| compound | space group | system | observed | method | remark | result |
|---|---|---|---|---|---|---|
| Ag2BaF8 | No. 97 | O_i^0, 33-site supercell | - | vdW-DF2 | - | theoretical maximum bandgap in the neighbourhood of the Fermi energy 1.192 eV; theoretical gap between the highest occupied and lowest unoccupied levels 1.192 eV |
| SbTaO4 | Pnna | N substituting for O (2-fold site), 3.12% N | undoped SbTaO4 (phase not stated): band gap = 3.7 eV (powder) | SOGGA11-X | - | theoretical maximum bandgap in the neighbourhood of the Fermi energy 3.871 eV; theoretical gap between the highest occupied and lowest unoccupied levels 3.871 eV; total spin magnetic moment of the cell 1 Bohr magnetons; highest spin moment of any atom 0.572 Bohr magnetons |
| PbCdKCs | No. 40 | - | - | HSE06 | - | theoretical maximum bandgap in the neighbourhood of the Fermi energy 0.413 eV; theoretical gap between the highest occupied and lowest unoccupied levels 0.413 eV |
| Pb4Sn2Se3Te3 | P1 | - | - | HSE06 | - | theoretical maximum bandgap in the neighbourhood of the Fermi energy 0.523 eV; theoretical gap between the highest occupied and lowest unoccupied levels 0.523 eV |
| rhombohedral LaAlO3 | R-3c | Sc substituting for La, 1 in 8 | undoped LaAlO3 (R-3c): band gap = 5.6 eV (single crystal, optical measurement) | revPBE0+SOC | - | theoretical maximum bandgap in the neighbourhood of the Fermi energy 6.400 eV; theoretical gap between the highest occupied and lowest unoccupied levels 6.400 eV |
| ZnHg3CdSe5 | No. 44 | - | - | HSE06 | - | theoretical maximum bandgap in the neighbourhood of the Fermi energy 0.514 eV; theoretical gap between the highest occupied and lowest unoccupied levels 0.514 eV |
| ZnCd3Mg2S6 | No. 156 | Cu_Cd (site 1 of 3), site fraction 1/12 | - | r2SCAN | doubtful: the moment doesn't fit the electron count, so bands are partly filled on this k-mesh | theoretical maximum bandgap in the neighbourhood of the Fermi energy 1.790 eV; theoretical gap between the highest occupied and lowest unoccupied levels 0.000 eV |
| SnPb3S4 | No. 31 | V_S^0 (site 1 of 3), 32-site supercell | - | DD-r2SCANH | - | theoretical maximum bandgap in the neighbourhood of the Fermi energy 0.714 eV; theoretical gap between the highest occupied and lowest unoccupied levels 0.714 eV |
| GeS2O8 | No. 12 | - | - | HSE06+D3(BJ) | - | theoretical maximum bandgap in the neighbourhood of the Fermi energy 5.853 eV; theoretical gap between the highest occupied and lowest unoccupied levels 5.853 eV |
| Y2CN2O2 | No. 194 | O_i^0, 42-site supercell | - | RS-DDH | - | theoretical maximum bandgap in the neighbourhood of the Fermi energy 5.486 eV; theoretical gap between the highest occupied and lowest unoccupied levels 5.486 eV |
| Al2In3NP4 | No. 8 | Se_P (next to 1 Al and 3 In), site fraction 1/12 | - | HSE06 | - | theoretical maximum bandgap in the neighbourhood of the Fermi energy 0.865 eV; theoretical gap between the highest occupied and lowest unoccupied levels 0.000 eV |
| CoAsS | No. 198 | Sb_As, site fraction 1/8 | undoped CoAsS (cobaltite, Pca21): band gap = 0.75 eV (298 K) | LAK | - | theoretical maximum bandgap in the neighbourhood of the Fermi energy 1.243 eV; theoretical gap between the highest occupied and lowest unoccupied levels 1.243 eV |